Simulation summary

At the DFT (PBEsol) level, Ge2O8SiSn [Cmmm] (+1.6% uniaxial strain along [010], other dimensions held) shows a hole conductivity effective mass (directional harmonic mean) of 1.420 m₀, an E_strain of 3.165 meV per atom and a σ_uniaxial (tensile > 0) of 6.964 GPa. At the r2SCAN meta-GGA level, Se2W [P-6m2] (remark: doubtful) shows a hole conductivity effective mass (directional harmonic mean) of 1.094 m₀. In experiments on Se2W (1H monolayer, P63/mmc), the hole mass is 0.4 m_e (monolayer, doped, scanning SET compressibility). According to rev-vdW-DF2, HfRe2S3Se2Te [Cm] (-0.8% biaxial strain in the (001) plane) has a hole conductivity effective mass (directional harmonic mean) of 1.580 m₀, an E_strain of 1.641 meV per atom and an average in-plane normal stress (+ tensile, − compressive) of -1.557 GPa. At the r2SCAN meta-GGA level, Cd2S5SeZn4 [P3m1] shows a hole conductivity effective mass (directional harmonic mean) of 0.487 m₀. According to MS0, AlB2In2N5 [R3m] (remark: doubtful) has a hole conductivity effective mass (directional harmonic mean) of 0.537 m₀. At the DFT (PBEsol) level, HfMg2N4Zr [P2/m] (+2% biaxial strain in the (001) plane) shows a hole conductivity effective mass (directional harmonic mean) of 0.469 m₀, an E_strain of 12.10 meV per atom and an average in-plane normal stress (+ tensile, − compressive) of 8.341 GPa. At the HISS level, MoN4Na2Si [I-4] (remark: doubtful) shows a hole conductivity effective mass (directional harmonic mean) of 1.958 m₀. At the r2SCAN meta-GGA level, CdO2Sn [Pmm2] (at 8 GPa) (remark: doubtful) shows a hole conductivity effective mass (directional harmonic mean) of 0.397 m₀. According to rVV10, C3H6N8 [P-1] (at 0.5 GPa) (remark: doubtful) has a hole conductivity effective mass (directional harmonic mean) of 2.442 m₀. According to r²SCAN+D3(BJ), C12H4Cl4S4 [P2_1/c] (at 1 GPa) (remark: doubtful) has a hole conductivity effective mass (directional harmonic mean) of 4.768 m₀. At the r2SCAN meta-GGA level, AgF2H [P6_3/mmc] (+1.6% biaxial strain in the (0001) plane) (remark: doubtful) shows a hole conductivity effective mass (directional harmonic mean) of 5.185 m₀. At the LDA+U level, CaO6Pb2Zr [P4mm] (remark: doubtful) shows a hole conductivity effective mass (directional harmonic mean) of 1.260 m₀.